Simulation summary

Q: What does rMS-RPBEl give for TaZn<sub>7</sub> in Fm-3m, cubic?
A: The average volume per atom is 14.8 Å3/atom.

Task: estimate the r2SCAN result for TaWN2 in P-3m1.
Answer: average volume per atom 10.4 Å3/atom

Task: estimate the r2SCAN+rVV10 result for HfN in P6<sub>3</sub>/mmc, hexagonal.
Answer: average volume per atom 11.5 Å3/atom
Experimentally, HfN (Fm-3m) has a volume of 11.53 Å³/atom (diffraction).

Q: What does HSE06 give for Lu<sub>2</sub>ZnNi<sub>2</sub> in Immm, orthorhombic?
A: The average volume per atom is 17.6 Å3/atom.

Q: What does r2SCAN give for TaMo<sub>8</sub> in I4/mmm, tetragonal (at 4.5 GPa)?
A: The average volume per atom is 15.7 Å3/atom.

Task: estimate the HSE06+D3 result for C2H7N3O2 in P-1 (+2.4% biaxial strain in the (010) plane).
Answer: average volume per atom 8.0 Å3/atom
In the lab, unstrained C2H7N3O2 (P-1) shows a volume of 7.98 Å³/atom (293 K, diffraction).

Q: What does LDA give for Kr in Fm-3m, cubic (at 1.5 GPa)?
A: The average volume per atom is 33.0 Å3/atom.

Q: What does PBEsol give for ordered Hf<sub>0.25</sub>Zr<sub>0.75</sub>O<sub>2</sub> in C222, orthorhombic?
A: The average volume per atom is 14.1 Å3/atom.

Task: estimate the vdW-DF-cx result for HgF in I4/mmm, tetragonal (at 1.5 GPa).
Answer: average volume per atom 17.2 Å3/atom
Measurements on HgF (I4/mmm) at ambient pressure find a volume of 18.25 Å³/atom (diffraction).

Q: What does SCAN+rVV10 give for L12 FePt<sub>3</sub> in Pm-3m, cubic ((001) biaxial strain, ε = +1.6%) (remark: not the ground state)?
A: The average volume per atom is 14.3 Å3/atom.
In experiments on unstrained FePt3 (Pm-3m), the volume is 14.42 Å³/atom (diffraction).

Q: What does PBEsol give for Au2CuSn4 in R-3m?
A: The average volume per atom is 22.3 Å3/atom.

Q: What does PBEsol give for Ni<sub>3</sub>HgAl<sub>2</sub> in P4/mmm, tetragonal?
A: The average volume per atom is 12.8 Å3/atom.

Task: estimate the HSE06 result for Ga<sub>2</sub>SiGeO<sub>6</sub> in P31m, trigonal (at 9 GPa).
Answer: average volume per atom 11.3 Å3/atom

Q: What does GFN1-xTB (tight binding) give for V<sub>3</sub>C in Cmcm, orthorhombic (remark: doubtful: it relaxed to a cell whose proportions differ from the given one's by over 8%)?
A: The average volume per atom is 11.5 Å3/atom.

Q: What does r2SCAN+rVV10 give for NbWSe<sub>5</sub> in P2<sub>1</sub>/m, monoclinic?
A: The average volume per atom is 22.0 Å3/atom.

Task: estimate the r2SCAN result for ordered Sn<sub>0.2</sub>Si<sub>0.8</sub> in I4<sub>1</sub>/amd, tetragonal.
Answer: average volume per atom 22.7 Å3/atom

Q: What does r2SCAN give for YFeC<sub>2</sub> in Amm2, orthorhombic (remark: doubtful)?
A: The average volume per atom is 12.3 Å3/atom.

Task: estimate the PBEsol result for ordered MgS<sub>0.8</sub>Te<sub>0.2</sub> in I-4, tetragonal.
Answer: average volume per atom 24.3 Å3/atom

Q: What does PBEsol give for NiIrGe<sub>2</sub> in P2<sub>1</sub>/c, monoclinic ((001) biaxial strain, ε = -2.25%)?
A: The average volume per atom is 14.0 Å3/atom.

Q: What does PET-OMat-S (machine-learned potential) give for Cs<sub>2</sub>Li<sub>4</sub>WO<sub>6</sub> in P-3m1, trigonal?
A: The average volume per atom is 13.9 Å3/atom.

Q: What does rVV10 give for C<sub>5</sub>H<sub>5</sub>NO in P4<sub>1</sub>2<sub>1</sub>2, tetragonal (at 2 GPa)?
A: The average volume per atom is 8.2 Å3/atom.
Measurements on C5H5NO (P41212) at ambient pressure find a volume of 8.82 Å³/atom (295 K, diffraction).

Q: What does SevenNet-0 (machine-learned potential) give for Cd4HgO5 in C2/m?
A: The average volume per atom is 13.9 Å3/atom.

Task: estimate the r2SCAN+rVV10 result for VSn<sub>2</sub>PtSe<sub>8</sub> in P3m1, trigonal.
Answer: average volume per atom 23.6 Å3/atom

Task: estimate the r2SCAN result for Sr<sub>2</sub>Au<sub>3</sub>AlGe<sub>4</sub> in P-4m2, tetragonal.
Answer: average volume per atom 21.2 Å3/atom

Task: estimate the SevenNet-l3i5 (machine-learned potential) result for CaCoZn<sub>3</sub> in Pm-3m, cubic.
Answer: average volume per atom 19.3 Å3/atom

Task: estimate the rev-vdW-DF2 result for NbPt<sub>3</sub>S<sub>8</sub> in C2/m, monoclinic.
Answer: average volume per atom 19.1 Å3/atom

Task: estimate the PET-OMat-S (machine-learned potential) result for Hg2Zn3S2Se3 in Imm2.
Answer: average volume per atom 24.8 Å3/atom

Q: What does r2SCAN give for Sr<sub>3</sub>Ge<sub>2</sub>O<sub>7</sub> in I4/mmm, tetragonal?
A: The average volume per atom is 12.2 Å3/atom.

Q: What does r2SCAN give for Ag5NiSn2 in R3m?
A: The average volume per atom is 17.8 Å3/atom.

Task: estimate the PBEsol result for VNi<sub>2</sub>Ge in P2<sub>1</sub>/m, monoclinic.
Answer: average volume per atom 11.9 Å3/atom

Task: estimate the HSE12s result for Sn5C4O in R-3m.
Answer: average volume per atom 13.7 Å3/atom

Task: estimate the r2SCAN result for ZrTaBSn in P3m1, trigonal.
Answer: average volume per atom 17.7 Å3/atom